formula  space group  theory  bulk modulus [GPa]  expt.
La3Ag2N  Cmmm  r2SCAN  69  -
Ca$_2$MnIr$_3$Ga$_4$ intermetallic  P$\bar{4}$m2, tetragonal  r2SCAN  112  -
lanthanum iron germanide (LaFeGe$_2$)  P$\bar{1}$, triclinic  r2SCAN  85  -
WMoRhPt intermetallic  Pmmm, orthorhombic  r2SCAN  307  -
Nd2MgSnO6  P21/c  r2SCAN  157  -
alpha-Mg$_3$Sb$_2$  -  r2SCAN+rVV10  47  bulk modulus 36.4 GPa (resonant ultrasound spectroscopy)
calcium platinum germanide (Ca$_2$PtGe)  P2$_1$/m, monoclinic  r2SCAN  53  -
bismuth zinc indium sulfide (BiZnInS$_4$)  Imma, orthorhombic  r2SCAN  70  -
AgInAl4Te8  C2  r2SCAN+rVV10  33  -
Hf$_3$Cu$_4$Sn$_2$ intermetallic  P$\bar{6}$2m, hexagonal  r2SCAN  134  -
Sn$_4$AsTe$_2$Se  P2/m, monoclinic  r2SCAN+rVV10  55  -
lanthanum palladium copper germanide (La$_2$Pd$_3$CuGe$_4$)  P$\bar{4}$m2, tetragonal  r2SCAN  113  -
Au$_2$InAl intermetallic  P2$_1$/m, monoclinic  r2SCAN  97  -
strontium gold silicide (SrAu$_3$Si)  P4/nmm, tetragonal  r2SCAN  88  -
BaAuIn2Ga  I4mm  r2SCAN  56  -
LaCu$_2$Al$_2$ intermetallic  I4/mmm, tetragonal  r2SCAN  90  -
rock-salt SnSb  Fm-3m  r2SCAN+rVV10  61  -
lanthanum silver copper fluoride (LaAgCu$_2$F$_8$)  I$\bar{4}$, tetragonal  r2SCAN  53  -
Ti$_2$MnIn intermetallic  P4/mmm, tetragonal  r2SCAN  90  -
Ag$_2$SbTe$_2$Se  Cmc2$_1$, orthorhombic  r2SCAN+rVV10  20  -
manganese gallium sulfide (Mn$_2$Ga$_2$S$_5$)  P$\bar{3}$m1, trigonal  r2SCAN+rVV10  47  -
indium gallium oxide (In$_3$Ga$_5$O$_{12}$)  Ia$\bar{3}$d, cubic  r2SCAN  169  -
CuGeAsTe  R3m  r2SCAN+rVV10  66  -
Ag$_2$Zn$_2$Al intermetallic  C2/c, monoclinic  r2SCAN  104  -
magnesium iron tin fluoride (MgFeSnF$_6$)  C2, monoclinic  r2SCAN+U  61  -
Hf6CuAs2  P-62m  r2SCAN  141  -
ScPd$_5$Sn intermetallic  P4/mmm, tetragonal  r2SCAN  146  -
Ti2PtCu  P4/mmm  r2SCAN  165  -
Ca$_3$AgAl$_3$Sn$_2$ intermetallic  P$\bar{6}$2m, hexagonal  r2SCAN  56  -
yttrium cobalt nickel boride (Y$_2$Co$_2$NiB$_6$)  Cmmm, orthorhombic  r2SCAN  206  -
BaLaCu2Si2  P-3m1  r2SCAN  67  -
Ti10Si7  P-31m  r2SCAN  147  -